Calculations on Ti4SnC2Te [P-6m2] with r2SCAN meta-GGA yield an atomic volume of 15.0 Å^3/atom.
Calculations on Li3Pd4As [I4/mmm] with r2SCAN meta-GGA yield an atomic volume of 13.4 Å^3/atom.
Calculations on NaZnCrCl6 [P-31c] with r2SCAN+U yield an atomic volume of 22.7 Å^3/atom.
Calculations on C12H16Br2O2 [P-1] with r2SCAN+rVV10 yield an atomic volume of 9.7 Å^3/atom.
With r2SCAN+rVV10, we obtain for UCsSe2 [R-3m] an atomic volume of 33.6 Å^3/atom.
With r2SCAN meta-GGA, we obtain for Zn6Au3Ni [P21/m] an atomic volume of 14.6 Å^3/atom.
With r2SCAN meta-GGA, we obtain for GaRhV [P63/mmc] an atomic volume of 13.8 Å^3/atom.
With r2SCAN meta-GGA, we obtain for ordered YPt2Ga0.5Al1.5 [P-4m2] an atomic volume of 18.2 Å^3/atom.
Calculations on La5As2O10Br [C2/m] with r2SCAN meta-GGA yield an atomic volume of 17.0 Å^3/atom.
Calculations on Pu3CeCa4N8 [R-3m] with r2SCAN meta-GGA yield an atomic volume of 15.2 Å^3/atom.
Calculations on VNpKBr6 [P-31c] with r2SCAN+U+rVV10 yield an atomic volume of 34.0 Å^3/atom.
Calculations on TcHg2AgF6 [P2/m] with r2SCAN meta-GGA yield an atomic volume of 18.2 Å^3/atom.
Calculations on Al2Ba2KF11 [I4/mmm] with r2SCAN meta-GGA yield an atomic volume of 15.5 Å^3/atom.
Calculations on BiPtSr2N [P4/mmm] with r2SCAN+rVV10 yield an atomic volume of 24.7 Å^3/atom.
With r2SCAN meta-GGA, we obtain for CrMnFeSb [F-43m] an atomic volume of 14.7 Å^3/atom.
Calculations on Ga3La5 [I4/mcm] with r2SCAN meta-GGA yield an atomic volume of 29.7 Å^3/atom. When Ga3La5 (P4/ncc) is measured, the volume is 30.02 Å³/atom (diffraction).